Calculated properties

Formula & Space group & Case & Method & Remark & Result & measured \\
\hline
W2IrPt & P4/mmm & (110) surface, 9.6 Å film & PBEsol & doubtful & mean density of states in a window of roughly ±0.2 eV centred on E$_{F}$ 0.842 states/eV per atom & - \\
K$_{2}$NaLiPbO$_{4}$ & #8 & - & r2SCAN & doubtful & direction-averaged hole mass m$_{h}$ (harmonic mean) 3.856 mₑ & - \\
Ta4AlS8 & F-43m & - & r2SCAN-L & - & mean density of states in a window of roughly ±0.4 eV centred on E$_{F}$ 0.466 states/eV per atom & - \\
AuAl & #63 & Cd dopant on an Al site, sublattice concentration 1/12 & TM & doubtful: it includes the strain energy of another functional's geometry & ΔE$_{sub}$ 0.5 eV & - \\
HfGeO$_{4}$ & #113 & Ga dopant on a Ge site, sublattice concentration 1/4 & r2SCAN & - & ΔE$_{sub}$ 1.1 eV & - \\
MgZn$_{4}$S$_{4}$Se & #44 & Li dopant on a Mg site, sublattice concentration 1/5 & PBEsol & - & ΔE$_{sub}$ 1.6 eV & - \\
AgCuSn & F-43m & (110) surface, 6.4 Å film & r2SCAN & - & calculated band gap 0.0 eV & - \\
Ag$_{3}$NO$_{3}$Se & #161 & Ca dopant on an Ag site, sublattice concentration 1/12 & HSE06 & doubtful: it includes the strain energy of another functional's geometry & ΔE$_{sub}$ -3.9 eV & - \\
La$_{3}$NbO$_{7}$ & #20 & Sr dopant on a La site (6-fold site), 16.7% Sr doping & r2SCAN & - & lattice parameter a 7.817 Å; b 11.02 Å; c lattice constant 7.852 Å; mean distance between the dopant and its 6 nearest neighbours 2.611 Å; relative change in mean atomic volume 0.588 % & - \\
WMoSe2Te2 & Cm & sheet, 1 layer & optB88-vdW & doubtful: it includes the strain energy of another functional's geometry & ΔH$_{f}$ -0.2 eV atom⁻¹ & - \\
La2Rh4InSn3 & P-4m2 & neutral In interstitial, 30-atom cell, from the pure elements & MS1 & doubtful: it includes the strain energy of another functional's geometry & defect formation energy 1.9 eV & - \\
RuCo$_{5}$Al$_{6}$ & #65 & - & r2SCAN & - & lattice parameter a 4.034 Å; b 12.11 Å; c lattice constant 5.713 Å; density 6.635 g cm⁻³; average nearest-neighbor distance 2.447 Å; smallest interatomic separation 2.438 Å & - \\
IrRhZnSn & - & slab cut parallel to the (110) plane, roughly 9 Å in thickness, outermost Ir sites occupied by Ru & PBEsol & - & WF 4.8 eV & - \\
(101) Sr$_{2}$Pd surface & #140 & t$_{film}$ = 12.7 Å & HSE12s & - & calculated band gap 0.0 eV & - \\
FeCo2Ni4 & R3m & - & EAM (force field) & - & VRH shear modulus G 68.58 GPa; modulus of elasticity (Hill average) 181.1 GPa; single-crystal elastic constant C11 294.3 GPa; single-crystal elastic constant C12 119.9 GPa; single-crystal elastic constant C13 91.00 GPa; single-crystal elastic constant C33 316.8 GPa & - \\
TiTaNb$_{2}$C$_{3}$ & #160 & neutral vacancy on the C sublattice (site 3 of 3), 28-atom supercell, referenced to the pure elements & PET-OMAD-S (machine-learned potential) & - & defect formation energy 0.7 eV & - \\
(001) CaLaSe$_{2}$ surface & #141 & t$_{film}$ = 8.9 Å & r2SCAN+SOC & doubtful & WF 2.2 eV & - \\
(001) Ta$_{2}$Mn surface & #139 & t$_{film}$ = 14.5 Å & HSE06 & - & mean density of states in a window of roughly ±0.2 eV centred on E$_{F}$ 0.498 states/eV per atom & - \\
Mg$_{3}$Cd$_{3}$Zn$_{2}$S$_{8}$ & #81 & neutral vacancy on the Zn sublattice (site 1 of 2), 32-atom supercell & PBEsol & doubtful: the moment doesn't fit the electron count, so bands are partly filled on this k-mesh & net spin magnetisation per cell 0.569 μ_B; maximum atom-resolved spin moment 0.068 μ_B & - \\
(110) TiSnS$_{4}$ surface & #74 & t$_{film}$ = 5.0 Å & PBEsol & - & γ$_{surf}$ 0.4 J/m2 & - \\
GaAl2As2Sb & Imm2 & (010) surface, 6.2 Å film & r2SCAN+D3(BJ)-ATM & - & γ$_{surf}$ 1.0 J/m2 & - \\
Co$_{2}$RhAg$_{2}$Al$_{5}$ & #38 & - & PBEsol & - & mean density of states in a window of roughly ±0.4 eV centred on E$_{F}$ 0.388 states/eV per atom & - \\
Sc$_{6}$Pd$_{5}$In & #12 & neutral vacancy on the Sc sublattice (next to 1 In, 7 Pd and 6 Sc), 24-atom supercell & r2SCAN & - & mean density of states in a window of roughly ±0.4 eV centred on E$_{F}$ 0.670 states/eV per atom & - \\
Ti$_{7}$As$_{2}$S$_{2}$ & #44 & - & HSE06 & - & mean density of states in a window of roughly ±0.4 eV centred on E$_{F}$ 0.456 states/eV per atom & - \\
(100) Cu$_{5}$Ge surface & #12 & t$_{film}$ = 7.6 Å & PBEsol & - & calculated band gap 0.0 eV & - \\
Mg$_{3}$Hg$_{2}$ZnTe$_{6}$ & #156 & neutral Mg on the Hg site (site 1 of 2), 36-atom supercell & EV93 & - & calculated maximum bandgap in the neighbourhood of the Fermi energy 0.913 eV; calculated energy separation between the highest filled and lowest empty states 0.913 eV & - \\
ordered ZrI$_{2.5}$Br$_{0.5}$ & #38 & - & HSE12s & - & calculated band gap 0.6 eV & - \\
La$_{2}$PbCl$_{2}$ & #164 & neutral vacancy on the Pb sublattice, 30-atom supercell, referenced to the pure elements & r2SCAN+D3(BJ) & - & defect formation energy 3.6 eV & - \\
(110) Ba$_{2}$CuZn surface & #38 & t$_{film}$ = 9.8 Å & v2-sregTM & - & WF 2.5 eV & - \\
γ-CsPbI3 & Pnma & - & LDA & doubtful: it includes the strain energy of another functional's geometry & ΔH$_{f}$ -1.3 eV atom⁻¹ & formation enthalpy -538.9 kJ/mol (solution calorimetry in DMSO) \\
CaPdCuZn & #160 & - & r2SCAN & - & V/N 19 Å^3/atom & - \\
CoCu$_{4}$Al$_{2}$ & #166 & - & AM05 & - & mean density of states in a window of roughly ±0.4 eV centred on E$_{F}$ 0.534 states/eV per atom; spin polarization P close to the Fermi level -17.36 %; maximum atom-resolved spin moment 0.675 μ_B & - \\